DFT results

[OFR2] LiCa2RuO6 [No. 87], +1.6% uniaxial strain along [110]: theoretical E_g = 0.00 eV
[PBEsol] ordered Hf2.5Zr0.5CP [No. 38], +1.5% biaxial strain in the (100) plane: theoretical E_g = 0.00 eV
[PBEsol] CdAuSb [No. 186]: theoretical E_g = 0.00 eV
[rev-vdW-DF2] FeNiS [No. 164]: theoretical E_g = 0.00 eV
[HSE06] KAgCl3 [No. 167]: theoretical E_g = 0.00 eV
[DD-r²SCANH] Al2Te3 [I41md]: theoretical E_g = 2.84 eV [experiment: Al2Te3 (phase not stated): band gap = 2.5 eV]
[HSE06] Hf2Ge [I4/mcm], +0.8% biaxial strain in the (110) plane: theoretical E_g = 0.00 eV [experiment: unstrained Hf2Ge (I4/mcm): band gap = 0 eV (metallic, no gap)]
[HSE06] Zr3MnAl3Si2 [No. 189]: theoretical E_g = 0.00 eV
[HSE06] ordered HgBe2S1.5Se1.5 [No. 156]: theoretical E_g = 2.03 eV
[HSEsol] infinite-layer YNiO2: theoretical E_g = 0.00 eV
[PBEsol] VFeGaC [No. 186]: theoretical E_g = 0.00 eV
[PBEsol] Ba3SrNb2O9 [No. 194], +1% biaxial strain in the (0001) plane: theoretical E_g = 3.44 eV
[LC-ωPBE] Sr3NiO4 [No. 221] (remark: not the ground state): theoretical E_g = 7.40 eV
[v2-sregTM] γ′-AlCo3: theoretical E_g = 0.00 eV
[HSE06] TlNa2Bi [No. 59] (remark: doubtful): theoretical E_g = 0.46 eV
[HSE06] cubic Laves phase NbCo2, -1.2% uniaxial strain along [111]: theoretical E_g = 0.00 eV [experiment: unstrained NbCo2 (MgCu2 type, Fd-3m): band gap = 0 eV (a metal, no gap)]
[HSE06] KAlSe2 [No. 122]: theoretical E_g = 3.76 eV
[PBEsol] CaHfPb2O6 [No. 216]: theoretical E_g = 2.66 eV
[HSE06] Zn3FeS4 [No. 121] (remark: doubtful): theoretical E_g = 2.45 eV
[PBEsol] MnFe2Si3 [No. 65], on the lattice of MnFe2Ge3: theoretical E_g = 0.00 eV
[revPBE0] Sc5AgS8 [F-43m], -0.5% biaxial strain in the (111) plane: theoretical E_g = 3.18 eV
[r²SCAN+rVV10] Hf2ZrSnTe6S2 [P2/m], on the lattice of Hf2TiSnTe6S2: theoretical E_g = 0.00 eV
[PBEsol+DMFT] PbMn2N3 [No. 63]: theoretical E_g = 0.00 eV
[HSE06] rhombohedral CrCl3: theoretical E_g = 3.90 eV [experiment: optical gap = 1.76 eV (single crystal, low-temperature absorbance)]